| formula | symmetry | system | method | result | measured |
|---|---|---|---|---|---|
| 3C-SiC | F-43m | +2% uniaxial strain along [001] | r²SCAN | lowest optical phonon frequency at Γ (imaginary shown as negative) 787.0 1/cm | - |
| NNb | I4$_1$md | - | GGA-PBE | elastic stiffness coefficient c$_{33}$ 610.3 GPa; elastic stiffness coefficient c$_{44}$ 210.9 GPa; Voigt-Reuss-Hill Poisson ratio ν$_{VRH}$ 0.203; longitudinal sound speed in the polycrystalline material 8.772 km/s; transverse acoustic velocity v$_T$ in polycrystalline form 5.357 km/s; Debye temperature from elastic constants 793.3 K | NNb (hexagonal epsilon-NNb, P63/mmc): Poisson's ratio = 0.272 (ceramic, 300 K, ultrasonic interferometry), longitudinal speed of sound = 8.77 km/s (ceramic, 300 K, ultrasonic interferometry), transverse speed of sound = 4.91 km/s (ceramic, 300 K, ultrasonic interferometry); NNb (phase not stated): Debye temperature = 309 K |
| AlInSb$_2$ | Cm | +1% uniaxial deformation along [001] | GGA-PBEsol | volume 31.9 Å3/atom | - |
| Ge3Sn3N8 | P-6 | +2.4% biaxial strain in the (0001) plane, other dimensions held | PET-MAD-S 1.6 (machine-learned potential) | ΔE vs. the undeformed cell 14.59 meV atom⁻¹; average of the two in-plane principal stresses (tension taken as positive) 6.792 GPa | - |